First-principles data

face-centered cubic platinum by GGA-PBE -> bulk modulus 252 GPa; vs observed: bulk modulus 278.3 GPa (300 K)
ZrTaC2 (space group P4/mmm), +4.5% shear strain between [001] and [110] by PET-OMAD-S (machine-learned potential) (remark: without LO-TO splitting) -> highest zone-center phonon 649 cm⁻¹
MoN7Ti4V2 (space group #160) by GGA-PBE -> density 6.150 g/cm³, mean distance to the nearest neighbour 2.095 Å, lattice constant a 2.973 Å, lattice constant c 51.57 Å, mean distance from the Mo site to its 6 nearest neighbours 2.184 Å
ScPd3 (space group Pm-3m), on the lattice of LaPd3 by r2SCAN+rVV10 -> calculated band gap 0.0 eV
Sm2MnNiO6 (space group P21/c) by PBE+U -> formation energy -2.8 eV per atom
CoHfPt2Si4 (space group #6) by GGA-PBEsol -> density 10.66 g/cm³, mean distance to the nearest neighbour 2.369 Å, lattice constant a 5.523 Å, lattice constant b 3.676 Å, lattice constant c 5.778 Å, β of the conventional cell 100.7 °
ordered Nb0.4Ta0.6 (space group #139) by PET-MAD-S 1.6 (machine-learned potential) -> lowest optical phonon at the zone centre (negative if imaginary) 72.44 cm⁻¹
ordered SrZr0.5Hf0.5O3 (space group #123), under an applied pressure of 16 GPa by revPBE -> electron effective mass 0.46 electron masses
InPN2 (space group P3m1), on the lattice of InBN2 by GGA-PBE -> mean distance to the nearest neighbour 1.787 Å, mean distance from the P site to its first shell of neighbours 1.618 Å
high quartz (silica), under an applied pressure of 4 GPa by MS2 (remark: doubtful) -> hole mass (harmonic mean over directions) 2.996 m_e
TaMoC2 (space group R-3m) by revPBE -> density of states within about 0.2 eV of the Fermi level 0.454 states/eV per atom, mean Fermi velocity 5.595 10⁵ m/s
Zr6Al2CO (space group C2/m), +2.4% biaxial strain in the (001) plane by SevenNet-0 (machine-learned potential) -> energy relative to the unstrained cell 11.28 meV/atom, mean in-plane stress, positive in tension 4.035 GPa
N4Ti3W (space group #164) by PET-MAD-S 1.6 (machine-learned potential) -> formation energy -1.4 eV per atom
wurtzite magnesium oxide, uniaxial [11-20] strain of +1.6%, laterally clamped by rigid-ion Morse (force field) -> energy relative to the unstrained cell 1.622 meV/atom, uniaxial stress, positive in tension 2.671 GPa
Cd2Hg2Cl3I5 (space group Pmm2), +3% biaxial strain in the (001) plane by PBE+D3(BJ) -> lattice constant a 4.439 Å, lattice constant b 4.519 Å, lattice constant c 21.08 Å, density 5.369 g/cm³, mean distance to the nearest neighbour 2.713 Å, shortest distance from Cd to its first shell of neighbours 2.533 Å
In2Te3, sheet, on the lattice of Sb2Te3 by PBEsol+D3 -> electron effective mass 0.15 electron masses
ordered Cd0.5Hg0.5S0.5Se0.5 (space group #25), +3.6% equibiaxial strain in (001) by r²SCAN -> volume 28 Å³ per atom
LiO4Ti2 spinel, +1.5% equibiaxial strain in (001) by GGA-PBE -> volume 11 Å³ per atom; vs observed: unstrained LiO4Ti2 (Fd-3m): volume 10.55 Å³/atom (diffraction)
BaBi2Mg2 (space group #164), +2.4% strain applied along the [0001] axis by revPBE+D3(BJ) -> energy relative to the unstrained cell 3.947 meV/atom, uniaxial stress, positive in tension 1.671 GPa
OSSr2 (space group #123), with the lattice vectors of Ba2SO by r²SCAN -> mean distance to the nearest neighbour 3.034 Å, mean distance from the Sr site to its 6 nearest neighbours 3.035 Å
PtS4Sn (space group #164), -1% equibiaxial strain in (0001) by PBE+D3(BJ) -> volume 20 Å³ per atom
vanadium disulfide, freestanding sheet, both in-plane lattice constants changed by +2.4% by SevenNet-l3i5 (machine-learned potential) -> energy relative to the unstrained cell 8.894 meV/atom, mean in-plane stress, positive in tension 1.919 N/m
ordered In0.75Al0.25As (space group #160), -0.8% equibiaxial strain in (0001) by GGA-PBEsol -> energy relative to the unstrained cell 1.361 meV/atom, mean in-plane stress, positive in tension -1.011 GPa
ordered Mg0.5Zn0.5O (space group #156), -2% equibiaxial strain in (10-10) by PBE0@PBE -> calculated band gap 5.0 eV; vs observed: Mg0.5Zn0.5O (alloy): band gap 4.5 eV (film, metastable solid solution)